Simulation summary

Hf2Zr2Mo3Mn5 (R-3m, No. 166)
functional: PBEsol+DMFT at 600 K with a fixed double counting
magnetic ions' share of the states at the poorer edge of the gap by DMFT, taken as 0 if there is no gap or a wide band sets it: 0.00 %

MoPNSe3 (P-1)
functional: r2SCAN+rVV10
density: 5.24 g/cm³
energy above competing phases: 75 meV/atom
cohesive energy: 4.18 eV/atom

Mn2Pd2B (Cmmm, No. 65)
functional: DFT (r2SCAN)
largest atomic moment: 4.40 μB
magnetisation: 0.00 T
size of the spin polarisation at Fermi level: 0.00 %
lead of parallel spins over the best other order: -147.3 meV per magnetic atom

CoMnFeCrN4 (P4/nmm, No. 129)
functional: DFT (r2SCAN)
density: 6.62 g/cm³
energy above competing phases: 148 meV/atom
cohesive energy: 4.68 eV/atom
states at Fermi level: 0.30 per eV per atom

Cs4(OCN)Cl3(112) (I4mm, No. 107)
functional: DFT (r2SCAN)
surface energy: 0.15 J/m²

KLiO2 (C2/m, No. 12)
functional: AFQMC on cohesion (against r2SCAN)
correction by AFQMC to the cohesive energy: 0.00 eV per atom

Li5Nb2O8 (P1, No. 1), start: HSE06
functional: spin-polarised G0W0@HSE06
margin from the conduction edge up to the lowest empty d level by G0W0 from HSE06: 3.63 eV

Ti4C (Pmn21, No. 31)
functional: DFT (r2SCAN)
calculated band gap: 0.00 eV

Re2MnB2 (P-3m1)
functional: DFT (r2SCAN)
shear modulus: 121 GPa
Young's modulus: 310 GPa

wurtzite ZnTe (P63mc)
functional: G0W0@HSE06
least direct gap by G0W0 from HSE06: 2.81 eV
excess of the least direct gap over the band gap by G0W0 from HSE06: 0.00 eV
expt.: ZnTe (P63mc): band gap = 2.3 eV (nanostructure, micro-photoluminescence of single nanowires at room temperature)

Bi3O4 (P222, No. 16)
functional: r2SCAN+rVV10
largest atomic moment: 0.10 μB

CuSc2Te2F4 (P21/c, No. 14)
functional: r2SCAN+rVV10
density: 4.33 g/cm³
energy above competing phases: 35 meV/atom
cohesive energy: 5.13 eV/atom
states at Fermi level: 0.11 per eV per atom

Al2Si (Cmcm, No. 63)
functional: DFT (r2SCAN)
formation energy: 0.04 eV per atom

TiIn (P4/mmm, No. 123)
functional: DFT (r2SCAN)
volume: 19.4 Å³ per atom

ScMg2Si2 (P4/mmm, No. 123)
functional: DFT (r2SCAN)
volume: 19.0 Å³ per atom

CoSc2ZrO6 (Pna21, No. 33)
functional: r2SCAN+U
largest atomic moment: 2.47 μB
magnetisation: 0.00 T
lead of parallel spins over the best other order: -18 meV per magnetic atom

Ga2Mo4O9 (P-3, No. 147)
functional: derived from the RPA on the spins' coupling (on r2SCAN+U's orbitals)
lead of the best antiparallel order over parallel spins by the RPA: 491 meV per magnetic atom

K3Li2Ti2F11 (Immm, No. 71)
functional: r2SCAN+U
remark: the magnetic order is undecided
magnetic moment: 0.11 μB per atom

CaGe2Bi2 (P21/m, No. 11)
functional: DFT (r2SCAN)
formation energy: -0.25 eV per atom

Cs8CrO5(N3)3F (P1, No. 1)
functional: r2SCAN+rVV10
shear modulus: 6 GPa
Young's modulus: 15 GPa

Al3C2N (P3m1)
functional: DFT (r2SCAN)
volume: 10.9 Å³ per atom

MgB2O4 (C2/c)
functional: DFT (r2SCAN)
bulk modulus: 166 GPa

HfSbPS6 (P6322, No. 182)
functional: r2SCAN+rVV10
magnetic moment: 0.00 μB per atom

AuWSe3 (P2, No. 3)
functional: r2SCAN+rVV10
volume: 24.8 Å³ per atom

La2YCuO5 (C2/m, No. 12)
functional: DFT (r2SCAN)
volume: 16.8 Å³ per atom

Ga2SiTe5 (Pmmn, No. 59)
functional: r2SCAN+rVV10
density: 5.16 g/cm³
energy above competing phases: 33 meV/atom
cohesive energy: 3.16 eV/atom

perovskite NaSbO3 (Pnma, No. 62)
functional: DFT (r2SCAN)
magnetic moment: 0.00 μB per atom

Ti4In3B2 (Pm)
functional: DFT (r2SCAN)
formation energy: -0.51 eV per atom

cubic NiO, double counting: fixed, kelvin: 600
functional: PBEsol+DMFT at 600 K with a fixed double counting, paramagnetic
paramagnet's largest lasting local moment along one axis by DMFT: 1.80 μB
largest instantaneous local moment along one axis by DMFT: 1.84 μB

LuZn3WN5 (Ima2, No. 46)
functional: DFT (r2SCAN)
magnetic moment: 0.00 μB per atom

Ni2TeS2 (P-6m2, No. 187)
functional: r2SCAN+rVV10
formation energy: -0.30 eV per atom

Cu6Sn5O16 (P-1, No. 2)
functional: r2SCAN+rVV10
magnetic moment: 0.00 μB per atom